formula, symmetry, system, functional, remark, computed band gap [eV], lab value
CuW, "P63/mmc, #194", -, HSE06, -, 0.0, -
Bi2S6SbSc, "P1, #1", -, HSE06, -, 2.4, -
MoVS2Se2, P3m1, at 2 GPa, optB86b-vdW, -, 0.0, -
TiZr2N, Immm, on the lattice of HfZr2N, LAK, -, 0.0, -
ClCsF6, "R-3, #148", ε_biax = -1.6% in the (0001) plane, TASK, -, 4.0, -
MoS5Se3W3, "P3m1, #156", "uniaxial [11-20] strain of +1.6%, laterally clamped", HSE06+D3(BJ), -, 1.0, -
SrTiF6, R-3m, -, HSE06, -, 6.6, -
Ga2LaSi2Y, "P-3m1, #164", at the lattice parameters of LaYGa2Al2, PBEsol, -, 0.0, -
LuMo5, P4/mmm, -, HSE06, -, 0.0, -
AgGeSb, P213, -, LDA, -, 0.0, -
Cs4BeAs2, R-3m, -, HSE06, -, 1.5, -
AlGaY2, "P4/mmm, #123", -, HSE06, -, 0.0, -
In2SSe2, Cm, -, HSEsol, -, 1.0, -
BaCa2S4Sr, "Cmmm, #65", -, HSE06, -, 3.3, -
BeHg3SeTe3, "R3m, #160", -, HSE06, -, 0.2, -
Ca2InPd, "P4/mmm, #123", -, HSE06, -, 0.0, -
Cd2Te3Zn, "Imm2, #44", -, HSE06, -, 1.7, -
cristobalite silica, "P41212, #92", -, HSE06, -, 7.5, SiO2 (phase not stated): band gap 9.0 eV (indirect)
Ga4Mn, "Im-3m, #229", ε_biax = +2% in the (111) plane, HSE06, -, 0.0, "unstrained Ga4Mn (Im-3m): band gap 0 eV (a metal, no gap)"
half-Heusler BiHfRh, -, -, sX-LDA, -, 0.6, -
zinc metavanadate (ZnV2O6), "C2, #5", ε_biax = +0.75% in the (100) plane, B3LYP, -, 4.4, "unstrained ZnV2O6 (C2/m): band gap 2.09 eV (powder, diffuse reflectance)"
CuSe2O5, C2/c, -, HISS, not the ground state, 4.0, -
AgCdCuGeS2Te2, "C2, #5", at the lattice parameters of CuAgCdSiS2Te2, HSE06, -, 0.8, -
AlN4ScY2, "R-3m, #166", -, HSE12, -, 1.6, -
Mg3O4Zn, "P-43m, #215", at a pressure of 16 GPa, HSE06, -, 4.8, -
wurtzite AlN, P63mc, -, DD-RSH-CAM, -, 6.5, "band gap 6.2 eV (wurtzite, 298 K)"
ScPt2In, I-4m2, -, HISS, -, 0.0, -
F2Mn2OSe2Sr2, "I4/mmm, #139", at a pressure of 12 GPa, PBEsol+DMFT, -, 3.3, -
HfMo5, P4/mmm, -, HISS+SOC, -, 0.0, -
CuAgIn2S4, I-4, -, HSE06, -, 1.3, -
AlBiO4, "Cmmm, #65", -, HSE06, -, 1.7, -
CdI2-type nickel dioxide, -, "ε_[1-100] = -1.6%, uniaxial", M06-SX, -, 3.2, -